DFT results

compound & symmetry & system & functional & remark & result & experiment \\
\hline
BaSrF4 & P4/mmm & - & PET-MAD-S 1.6 (machine-learned potential) & - & second-order elastic constant C$_{44}$ 32.22 GPa; VRH Poisson's ratio 0.289; v$_L$ (polycrystal) 4.843 km/s; polycrystalline transverse sound velocity 2.638 km/s; elastic Debye temperature θ$_D$ 334.6 K & - \\
ordered SnS$_{0.75}$Se$_{0.25}$ & Imm2 & at the lattice parameters of Pb$_4$S$_3$Se & LDA & - & calculated smallest direct gap 0.629 eV & SnS0.75Se0.25 (alloy, orthorhombic, Pnma): smallest direct gap = 1.2 eV (film, UV-Vis transmission) \\
Si$_3$CGe$_2$ & P3m1 & under biaxial strain of -1.5% in the (0001) plane & GFN1-xTB (tight binding) & - & calculated E$_{gap}$ 0.00 eV & - \\
NbW$_6$ intermetallic & Fmmm & - & GGA-PBE & - & D(E) averaged from about 0.2 eV below to about 0.2 eV above E$_F$ 0.409 states/eV per atom & - \\
ordered CdSe$_{0.25}$Te$_{0.75}$ & R3m & - & r²SCAN & - & atomic volume 33.6 Å³/atom & - \\
ordered Hg$_{0.5}$Zn$_{0.5}$Se & P3m1 & - & Stillinger-Weber (force field) & - & atomic volume 25.3 Å³/atom & - \\
CoCuAl$_2$ intermetallic & R3m & - & PET-OMat-S (machine-learned potential) & - & lowest optical phonon frequency at Γ (imaginary shown as negative) 101.4 1/cm & - \\
Ni$_3$Cu$_3$Sn$_2$ intermetallic & Pm & - & GGA-PBEsol & - & length of lattice vector a 5.271 Å; lattice parameter b 4.248 Å; lattice parameter c 5.322 Å; theoretical density 9.615 g/cm³; average nearest-neighbor distance 2.540 Å; cell angle beta (conventional cell) 118.9 deg & - \\
CoAgGe$_2$ (cobalt silver germanide) & Pmn2$_1$ & - & r²SCAN & - & formation energy per atom 0.20 eV per atom & - \\
Ni3Pd & R-3m & - & vdW-DF & - & D(E) averaged from about 0.2 eV below to about 0.2 eV above E$_F$ 1.581 states/eV per atom; ⟨v$_F$⟩ 2.583 10⁵ m/s; spin polarisation of the electronic states near the Fermi level -76.47 %; maximum site-projected spin moment 0.688 μB & - \\
Cs$_3$NaFe$_2$F$_8$ (cesium sodium iron fluoride) & C2 & - & PBE+U & - & length of lattice vector a 11.33 Å; lattice parameter b 6.195 Å; lattice parameter c 7.651 Å; cell angle beta (conventional cell) 92.40 deg & - \\
RuFe intermetallic & Pm$\bar{3}$m & - & GGA-PBEsol & - & magnetic moment 1.40 μ_B/atom & - \\
La$_2$MgPb intermetallic & P6$_3$/mmc & - & GGA-PBE & - & calculated E$_{gap}$ 0.00 eV & - \\
ordered Ga$_2$S$_{1.5}$Te$_{1.5}$ & Immm & under 4 GPa & r²SCAN & - & length of lattice vector a 3.719 Å; lattice parameter b 5.583 Å; lattice parameter c 20.19 Å; theoretical density 6.006 g/cm³; average nearest-neighbor distance 2.590 Å; shortest S–neighbor distance in the first coordination shell 2.399 Å & - \\
SiGe & P-3m1 & - & PW91 & doubtful: the gap is so narrow that the bands may be crossed or inverted & calculated smallest direct gap 0.040 eV & - \\
CdIn2Se4 & P-42m & - & GGA-PBEsol & - & atomic volume 28.3 Å³/atom & - \\
ZrCrN$_2$ (zirconium chromium nitride) & P4/mmm & under biaxial strain of +2.25% in the (001) plane & PET-OMat-S (machine-learned potential) & - & atomic volume 11.3 Å³/atom & - \\
Li3As & Fm-3m & - & LDA & - & atomic volume 13.6 Å³/atom & Li3As (P63/mmc): volume = 16.27 Å³/atom (diffraction) \\
ordered ZnTe$_{0.25}$Se$_{0.75}$ & P$\bar{4}$3m & - & GGA-PBE & - & second-order elastic constant C$_{44}$ 34.36 GPa; VRH Poisson's ratio 0.290; v$_L$ (polycrystal) 4.104 km/s; polycrystalline transverse sound velocity 2.230 km/s; elastic Debye temperature θ$_D$ 253.2 K & - \\
Mg$_2$HfZrO$_6$ (magnesium hafnium zirconium oxide) & Fm$\bar{3}$m & - & r²SCAN & - & electron effective mass 0.30 m₀ & - \\
ZrVN$_2$ (zirconium vanadium nitride) & P4/mmm & - & WC & - & calculated E$_{gap}$ 0.00 eV & - \\
GaAl$_2$PAs$_2$ & I$\bar{4}$m2 & ε$_{biax}$ = +3% in the (001) plane, all other strains zero & PET-OMAD-S (machine-learned potential) & without LO-TO splitting & highest-frequency Γ mode without LO–TO splitting 382 1/cm & - \\
ordered Ba$_{0.5}$Sr$_{0.5}$O & R$\bar{3}$m & shear strain of +2.25% between the [0001] and [11$\bar{2}$0] directions & rigid-ion Morse (force field) & - & lowest optical phonon frequency at Γ (imaginary shown as negative) 100.6 1/cm & - \\
As2S3 & C2/m & on the lattice of As2Se3 & GW (G0W0 from PBE) & - & calculated smallest direct gap 1.324 eV & unstrained As2S3 (phase not stated): smallest direct gap = 2.9 eV (single crystal, 10 K, strong direct-transition edge, optical absorption) \\